Calculated properties

[r2SCAN+rVV10] BaAu₂S₂ [I4₁/amd]: largest eigenvalue of κ_lat (r2SCAN, phonon BTE, T = 300 K) = 1.78 W/m-K
[r²SCAN] Pd2In [Pnma], (001) surface: surface energy per unit area = 1.33 J m⁻²
[r2SCAN+U] Ba2NiUO6 [Fm-3m]: average volume per atom = 14.6 Å³ per atom
[r2SCAN+U+rVV10] Y₃WO₇ [Cmcm]: D_calc = 6.55 g/cm3, signed distance to the hull of all other phases (positive above) = 12 meV atom⁻¹
[HSE] half-Heusler ZrNiSn [F-43m]: theoretical smallest direct gap = 1.23 eV [measured: smallest direct gap 1.0 eV (half-Heusler, single crystal, optical reflectivity with Kramers-Kronig analysis)]
[r²SCAN] K₄ZnW₃O₁₂(010) [P1̄]: surface energy per unit area = 0.29 J m⁻²
[Boltzmann equation in the hybrid HSE06] CuV₂O₆ [P1̄], temperature: 300: HSE06-BTE average phonon linewidth normalized by frequency at room temperature = 3.01 %, relative coherence contribution to the lattice thermal conductivity at room temperature (BTE, HSE06) = 9.14 %
[r2SCAN+rVV10] AgCdInSe₃ [Cm]: κ_L along a at room temperature (BTE, r2SCAN) = 0.69 W/m-K, κ_L along b at room temperature (r2SCAN, phonon BTE) = 1.02 W/m-K, lattice contribution to the c-axis thermal conductivity at room temperature from Boltzmann transport theory at the r2SCAN level = 0.64 W/m-K, phonon mean free path at which the normalized cumulative κ_L reaches 0.5 (BTE with r2SCAN, T = 300 K) = 5.5 nm, mean κ_lat at room temperature with no phonon–isotope scattering (r2SCAN phonon BTE) = 0.78 W/m-K, r2SCAN BTE 4ph share of heat-carrying phonon scattering at room temperature = 43.0 %
[r2SCAN with independent particles and HSE06's gap, where absorption reaches 1 per μm] ordered Sr₀.₅Ca₀.₅O₂ [C2], gap: HSE06, wavelength: 589, thickness: 500 (remark: by direct transitions alone, 0.55 eV above the indirect gap): photon energy at which the absorption coefficient reaches 1 μm⁻¹ = 5.72 eV
[DD-RSH-CAM with spin-orbit coupling] CuCd₂GaTe₄ [I4̄2m]: theoretical band gap = 1.38 eV
[r2SCAN+rVV10] BaTe2O6 [Cmcm]: heat of formation = -1.75 eV per atom
[r²SCAN] Ca₃MnO₄ [C2/m]: average volume per atom = 13.0 Å³ per atom
[r2SCAN+U] CuFeO₃ [R3̄]: D_calc = 5.70 g/cm3, signed distance to the hull of all other phases (positive above) = 32 meV atom⁻¹
[Boltzmann equation in r2SCAN] wolframite InTaO₄: r2SCAN BTE coherent share of κ_lat at room temperature = 2.60 %, ratio of maximum to minimum directional lattice thermal conductivity at room temperature from the Boltzmann transport equation with the r2SCAN functional = 1.68, minimum over directions of the r2SCAN lattice thermal conductivity (LTC) at room temperature = 9.54 W/m-K, average relative linewidth ⟨Γ/ω⟩ at room temperature from the r2SCAN phonon Boltzmann equation = 1.42 %, BTE-calculated mean phonon thermal conductivity κ_ph at room temperature using the r²SCAN functional = 12.76 W/m-K
[r2SCAN+rVV10] HfBeBi [Cmcm]: heat of formation = -0.29 eV per atom
[Ziman's formula (on r2SCAN's electron-phonon coupling, with PBEsol's spin-orbit correction)] Ag₄Au₃ [Immm]: d ln ρ_e-ph/dT at room temperature (r2SCAN, SOC-corrected where applicable) = 0.344 % per K